Computed values

monoclinic ordered LaGaTe₀.₅Se₁.₅ (space group Pm); vdW-DF2; theoretical band-gap energy: 0.54 eV
tetragonal ordered Mg₀.₅Hg₀.₅Te (space group P4̄m2), ε_biax = -0.5% in the (001) plane; HSE06; a: 4.601 Å; c-axis lattice parameter: 6.503 Å; theoretical density: 5.792 g/cm3; ⟨dNN⟩: 2.806 Å; distance from tellurium to the closest atom in its first coordination shell: 2.795 Å; first-shell Te bond distance (max.): 2.839 Å
BeCdO2 (space group P-4m2); r2SCAN+D3(BJ); ΔE (vs. Pmn21 phase): 98.60 meV/atom
tetragonal MnPdNi₂ (space group P4/mmm); LDA; electronic density of states near the Fermi level (within about 0.2 eV): 1.256 states/eV per atom; Fermi velocity averaged over the Fermi surface: 2.295 10⁵ m/s; DOS spin polarization near EF: 22.05 %; largest on-site spin moment: 3.048 Bohr magnetons
K2Sn2PSb (space group P3m1); r2SCAN; hole effective mass (harmonic mean over directions): 0.244 m0
AlBN2 (space group R3m), +3% biaxial strain in the (0001) plane; PBEsol; lowest zone-center optical phonon frequency (negative if imaginary): 298.2 1/cm
tetragonal ScZr₃Al₂ (space group P4̄m2); HSE06; electronic density of states near the Fermi level (within about 0.2 eV): 0.556 states/eV per atom
orthorhombic Cr₄Ni (space group Fmmm); HSEsol; theoretical band-gap energy: 0.00 eV
ZrGe (space group P63/mmc); OFR2; electronic density of states near the Fermi level (within about 0.2 eV): 0.348 states/eV per atom; Fermi velocity averaged over the Fermi surface: 4.694 10⁵ m/s; ΔE (vs. Fm3̄m phase): 177.6 meV/atom
hcp Al (space group P63/mmc); PBEsol; mean atomic volume: 16.3 Å3/atom [experiment: Al (Fm-3m): volume 16.60 Å³/atom (diffraction)]
Sc2ZrAlC (space group P4/mmm); LDA; mean atomic volume: 17.3 Å3/atom
tetragonal Sn₄S₅ (space group I4/m); PBEsol; mean atomic volume: 23.8 Å3/atom